(SF3)(BF4) in P31c by HSE06 hybrid DFT => calculated least direct gap 8.01 eV
SrNdGaGeO6 in P21 by HSE06 hybrid DFT (remark: 4f levels left out) => calculated least direct gap 4.27 eV
Cs2CdSnTe4 in I-42m, no. 121 by HSE06 hybrid DFT => calculated band gap 1.60 eV
Li2TiO3 in Fddd, no. 70 by r²SCAN+U => shear modulus 82 GPa, Young's modulus 202 GPa
Zn2Si5O12 in P21, no. 4 by r2SCAN meta-GGA => density 2.99 g/cm³, energy above competing phases 29 meV/atom, cohesive energy 5.89 eV/atom
CoSc2RhTe2 in P-4m2, no. 115 by r2SCAN meta-GGA => density 7.22 g/cm³, energy above competing phases 106 meV/atom, cohesive energy 4.77 eV/atom
β-RuP4 in P-1, no. 2 by HSE06 hybrid DFT => calculated band gap 1.92 eV [experiment: band gap = 0.64 eV (h, triclinic, powder, 400 to 550 K, thermal gap, twice the resistivity activation energy, resistivity vs temperature)]
CoNiPt(151) surface in Cmcm, no. 63 by r2SCAN meta-GGA => surface energy 2.06 J/m2
vacancy-ordered double perovskite Cs2PtI6 by r²SCAN+rVV10 => formation energy -0.97 eV/atom
GaN in Fm-3c, no. 226 by r2SCAN meta-GGA => magnetic moment 0.00 μB/atom
LaN in I4mm, no. 107 by r2SCAN meta-GGA => volume 18.8 Å³/atom [experiment: LaN (Fm-3m): volume = 18.30 Å³/atom (diffraction)]
LiNiAsO4 in P2/c by r²SCAN+U => volume 9.5 Å³/atom